Computed values

## tetragonal Sn₂CaS₃ (I4/mmm, No. 139)
PET-OMat-S (machine-learned potential) results
volume: 24.6 Å³ per atom

## orthorhombic NaCsC₂ (Pmmn, No. 59)
DFT (PBEsol) results
volume: 22.7 Å³ per atom

## rhombohedral ZrSn₂SiO₆ (R3, No. 146)
DD-r²SCANH results
calculated smallest direct gap: 4.711 eV

## InGaPSb (P3m1), +4.5% shear strain between [0001] and [1-100]
MACE-MPA-0 (machine-learned potential) results
energy relative to the unstrained cell: 3.826 meV/atom
shear stress: 0.954 GPa

## orthorhombic Hg₂Mn₂MgTe₅ (Imm2, No. 44)
hybrid DFT (HSE06) results
remark: not the ground state; without LO-TO splitting
highest zone-center phonon: 269 cm⁻¹

## brownmillerite In₂Ba₂O₅, uniaxially strained by +2.4% along [100], zero transverse strain
B3LYP results
calculated smallest direct gap: 2.427 eV
lab value: In2Ba2O5 (Ima2): optical gap 2.94 eV (at an unstated temperature, by diffuse reflectance spectroscopy, on a polycrystal)

## monoclinic Fe₃CrV₄ (C2, No. 5)
DFT (r2SCAN) results
density of states within about 0.4 eV of the Fermi level: 0.955 states/eV per atom
highest zone-centre vibration of the computed cell: 345.0 cm⁻¹

## Ag2TiSeTe2 (Cmc21)
PET-OMat-S (machine-learned potential) results
lowest optical phonon at the zone centre (negative if imaginary): 19.20 cm⁻¹

## tetragonal MgCa₂NAs (P4/mmm, No. 123)
optPBE-vdW results
bulk modulus: 68 GPa

## Li2BaCaBi2 (P-3m1)
DFT (PBEsol) results
elastic constant C44: 27.77 GPa
Poisson's ratio (Hill average): 0.182
longitudinal speed of sound in a polycrystal: 3.393 km/s
transverse speed of sound in a polycrystal: 2.115 km/s
elastic Debye temperature: 227.5 K

## rhombohedral GaCuPdLa (R3m, No. 160)
r²SCAN+rVV10 results
volume: 20.0 Å³ per atom

## hexagonal Pt₂Nb (P6/mmm, No. 191), at p = 12 GPa
DFT (PBEsol) results
lowest optical phonon at the zone centre (negative if imaginary): 49.34 cm⁻¹

## 2H-NbSe₂
GFN1-xTB (tight binding) results
remark: without LO-TO splitting
highest zone-center phonon: 270 cm⁻¹

## MnP-type WP (Pnma, No. 62)
GAM results
remark: without LO-TO splitting
highest zone-center phonon: 473 cm⁻¹

## orthorhombic PbSnSi₂O₈ (Cmmm, No. 65), fixed SnGeSi₂O₈ cell
DFT (PBEsol) results
calculated smallest direct gap: 2.176 eV

## orthorhombic WNb (Amm2, No. 38)
hybrid DFT (HSE06) results
calculated band gap: 0.00 eV